Computed values

Task: estimate the LAK result for orthorhombic WMnO4 in Cmmm.
Answer: magnetic moment 0.74 μB per atom

Q: What does MACE-MPA-0 (machine-learned potential) give for rhombohedral ordered Al0.5Ga0.5N in R3m?
A: The cell volume per atom is 11.2 Å3/atom.

Task: estimate the PBE+U result for orthorhombic Cs3Cd2CoF9 in Amm2.
Answer: maximum local spin moment 2.800 μ_B

Task: estimate the PET-MAD-S 1.6+D3(BJ) (machine-learned potential) result for tetragonal AlPS4 in P-42c.
Answer: cell volume per atom 24.2 Å3/atom
As measured, AlPS4 (P222) has a volume of 23.99 Å³/atom (diffraction).

Task: estimate the PBE result for rhombohedral InBiCr2O6 in R3.
Answer: cell volume per atom 12.2 Å3/atom

Task: estimate the PBE result for rhombohedral LaAlO3 in R-3c.
Answer: bulk modulus B 180 GPa
Experiment gives LaAlO3 (R-3c) a bulk modulus of 190 GPa.

Task: estimate the r²SCAN result for A15 Cr3Si.
Answer: bulk modulus B 268 GPa

Q: What does r²SCAN give for trigonal Hf3ZrNb2N6 in P3m1 (under biaxial strain of +1.2% in the (0001) plane) (remark: doubtful)?
A: The total energy per atom referenced to zero strain is 4.801 meV per atom.